Calculated properties

rhodochrosite (MnCO3) [R-3c] by HSEsol => calculated direct band gap 5.462 eV, largest on-site spin moment 4.613 μ_B [lab value: ordered moment 5 μB (calcite, for Mn)]
cubic MgPd₂In intermetallic [Fm-3m, No. 225] by PBE (remark: without LO-TO splitting) => highest phonon wavenumber at q = 0 (without LO–TO splitting) 235 1/cm
orthorhombic Zr₂Nb₃CN₄ [Immm, No. 71], in the unit cell of Ti₂Nb₃CN₄ by WC => DOS near EF (about ±0.2 eV) 0.363 states/eV per atom
orthorhombic rubidium selenide Rb₂Se₃ [Cmc2₁, No. 36], under uniaxial strain of -2.25% in the [010] direction, other dimensions fixed by RPBE => reciprocal of the direction-averaged inverse hole effective mass 1.296 m0
orthorhombic iron boride FeB [Pnma, No. 62], ISPIN = 1 by PBEsol => lattice parameter a 5.124 Å, lattice parameter b 3.087 Å, c 3.860 Å, density 7.251 g/cm3, nearest-neighbor distance averaged over all atoms 1.958 Å [lab value: FeB (Pnma): a = 5.501, b = 2.948, c = 4.06 Å (powder X-ray diffraction, on the paper's own axes), density 6.75 g/cm³]
trigonal chromium niobium molybdenum nitride Cr₂NbMoN₄ [P3m1, No. 156], ε_biax = +1.5% in the (0001) plane by rSCAN => DOS near EF (about ±0.2 eV) 0.527 states/eV per atom, energy difference ΔE with respect to the unstrained lattice 8.528 meV atom⁻¹, average in-plane normal stress (+ tensile, − compressive) 9.826 GPa
LaFeO3 [R-3c], at 4 GPa by PBEsol => calculated VBM–CBM gap 0.00 eV
orthorhombic iron cobalt arsenide FeCoAs₂ [Pmn2₁, No. 31], ε_biax = +2.4% in the (001) plane by PBEsol (remark: doubtful) => DOS near EF (about ±0.2 eV) 0.404 states/eV per atom, energy difference ΔE with respect to the unstrained lattice 14.89 meV atom⁻¹